First-principles data

SevenNet-l3i5 (machine-learned potential) run on ZnO (P63mc) finished: mean atomic volume = 12 A^3/atom
DFT-PBE run on Ba₂BiMn₂Sb₃ (I4mm), +3% isotropic strain within the (001) plane finished: mean atomic volume = 32 A^3/atom
DFT-PBEsol run on ordered Hf₀.₅Ti₀.₅Si₂ (Amm2), under uniaxial strain of -0.75% in the [100] direction finished: mean atomic volume = 15 A^3/atom
DFT (r2SCAN) run on ordered AlP₀.₅As₀.₅ (R3m), +0.5% isotropic strain within the (0001) plane finished: mean atomic volume = 22 A^3/atom
BLYP run on BaBiO2Br (I4mm) finished: mean atomic volume = 26 A^3/atom
DFT (LDA) run on sodium germanate (Cmc2₁), P = 10 GPa finished: mean atomic volume = 12 A^3/atom; vs experiment: Na2GeO3 (Cmc21) at ambient pressure: volume = 13.78 Å³/atom (diffraction)
DFT-PBE run on Al₅Cu₃Pt₂ (P4/mmm) finished: mean atomic volume = 14 A^3/atom
PET-OMat-S (machine-learned potential) run on AlAs₃GaIn (Imm2), under uniaxial strain of -1.5% in the [010] direction finished: mean atomic volume = 25 A^3/atom
DFT-PBEsol run on ordered Ta₀.₅Nb₀.₅Ru (P4mm), P = 8 GPa finished: mean atomic volume = 15 A^3/atom
DFT (LDA) run on ClILiNa (R3m), P = 2 GPa finished: mean atomic volume = 21 A^3/atom
DFT-PBE run on C₅Nb₂Zr₃ (I4/mmm), P = 5 GPa finished: mean atomic volume = 12 A^3/atom
DFT-PBE run on ReAl6 (Cmcm), +1.6% uniaxial strain along [100] finished: mean atomic volume = 17 A^3/atom